Simulation summary

Fe4IrAl5 in P4/mmm, +0.8% (001) biaxial strain by DFT (PBEsol) => lattice parameter a 2.906 Å, length of lattice vector c 14.21 Å, density ρ 7.617 g/cm3, average nearest-neighbor distance ⟨dNN⟩ 2.486 Å, distance from aluminum to the closest atom in its first coordination shell 2.469 Å, d_max from Al to its first coordination shell 3.126 Å
Ta8NiC4S8 in R-3m, +1% (0001) biaxial strain by DFT (PBEsol) => lattice parameter a 6.589 Å, length of lattice vector c 24.90 Å, density ρ 9.636 g/cm3, average nearest-neighbor distance ⟨dNN⟩ 2.291 Å, distance from sulfur to the closest atom in its first coordination shell 2.359 Å, d_max from S to its first coordination shell 2.518 Å
C4H6N6O3 in C2/c by HSE06+D3 => lattice parameter a 12.76 Å, b lattice parameter 8.730 Å, length of lattice vector c 7.101 Å, density ρ 1.683 g/cm3, average nearest-neighbor distance ⟨dNN⟩ 1.144 Å, angle β between the conventional lattice vectors a and c 111.8 deg [experiment: a = 12.844, b = 8.919, c = 6.988 Å (100 K, X-ray diffraction, on the paper's own axes)]
vanadium(III) sulfide in R-3c by DFT (r2SCAN) => lattice parameter a 5.687 Å, length of lattice vector c 16.67 Å, density ρ 4.227 g/cm3, average nearest-neighbor distance ⟨dNN⟩ 2.333 Å [experiment: V2S3 (phase not stated): density 4.7 g/cm³ (specific gravity)]
CsAsF4 in C2 by DFT (r2SCAN) => lattice parameter a 8.367 Å, b lattice parameter 4.929 Å, length of lattice vector c 6.764 Å, density ρ 3.732 g/cm3, average nearest-neighbor distance ⟨dNN⟩ 2.029 Å, angle β between the conventional lattice vectors a and c 115.1 deg
Al5Ga2P6As in R3m, at 1 GPa by hybrid DFT (HSE06) => lattice parameter a 3.872 Å, length of lattice vector c 66.39 Å, density ρ 3.093 g/cm3, average nearest-neighbor distance ⟨dNN⟩ 2.363 Å, distance from arsenic to the closest atom in its first coordination shell 2.400 Å, d_max from As to its first coordination shell 2.442 Å
MnZnGa4O8 in F-43m, -1% biaxial strain in the (111) plane by DFT (r2SCAN) => lattice parameter a 8.370 Å, density ρ 5.974 g/cm3, average nearest-neighbor distance ⟨dNN⟩ 1.983 Å, distance from zinc to the closest atom in its first coordination shell 1.977 Å, d_max from Zn to its first coordination shell 1.991 Å, strain perpendicular to the (111) plane 0.760 %
C6H11NO5 in P1 by HSE06+D3 => lattice parameter a 5.360 Å, b lattice parameter 5.775 Å, length of lattice vector c 6.527 Å, density ρ 1.611 g/cm3, average nearest-neighbor distance ⟨dNN⟩ 1.078 Å, distance from nitrogen to the closest atom in its first coordination shell 1.037 Å
Zr3TiO8 in P-43m, at 5 GPa by hybrid DFT (HSE06) => lattice parameter a 5.028 Å, density ρ 5.871 g/cm3, average nearest-neighbor distance ⟨dNN⟩ 1.985 Å, distance from oxygen to the closest atom in its first coordination shell 1.846 Å, d_max from O to its first coordination shell 2.084 Å, (V − V0)/V0 -2.041 %
Sn3Ge4SeTe6 in C2/m by DFT (r2SCAN) => lattice parameter a 13.84 Å, b lattice parameter 6.112 Å, length of lattice vector c 9.623 Å, density ρ 6.146 g/cm3, average nearest-neighbor distance ⟨dNN⟩ 2.893 Å, angle β between the conventional lattice vectors a and c 98.09 deg
Nb4Mn3Fe in Pmmm, -1.6% (010) biaxial strain by DFT (PBEsol) => lattice parameter a 2.983 Å, b lattice parameter 4.352 Å, length of lattice vector c 8.396 Å, density ρ 9.024 g/cm3, average nearest-neighbor distance ⟨dNN⟩ 2.572 Å, distance from manganese to the closest atom in its first coordination shell 2.568 Å
In2Al3P4Sb in Cm by DFT (r2SCAN) => lattice parameter a 13.43 Å, b lattice parameter 4.089 Å, length of lattice vector c 9.983 Å, density ρ 3.854 g/cm3, average nearest-neighbor distance ⟨dNN⟩ 2.431 Å, angle β between the conventional lattice vectors a and c 119.0 deg
GeSnO4 in C2, at 7.5 GPa by DFT (r2SCAN) => lattice parameter a 5.293 Å, b lattice parameter 9.489 Å, length of lattice vector c 6.376 Å, density ρ 5.333 g/cm3, average nearest-neighbor distance ⟨dNN⟩ 1.791 Å, distance from oxygen to the closest atom in its first coordination shell 1.708 Å
Sc2In3AlN6 in P3m1 by DFT (r2SCAN) => lattice parameter a 3.196 Å, length of lattice vector c 15.65 Å, density ρ 6.539 g/cm3, average nearest-neighbor distance ⟨dNN⟩ 2.236 Å
Y3Pd2In3 in P-62m by DFT (r2SCAN) => lattice parameter a 7.680 Å, length of lattice vector c 3.656 Å, density ρ 7.326 g/cm3, average nearest-neighbor distance ⟨dNN⟩ 2.971 Å, distance from yttrium to the closest atom in its first coordination shell 2.942 Å, d_max from Y to its first coordination shell 2.942 Å
RuCu4Ni4 in I4/mmm by DFT (r2SCAN) => lattice parameter a 7.497 Å, length of lattice vector c 3.645 Å, density ρ 9.564 g/cm3, average nearest-neighbor distance ⟨dNN⟩ 2.467 Å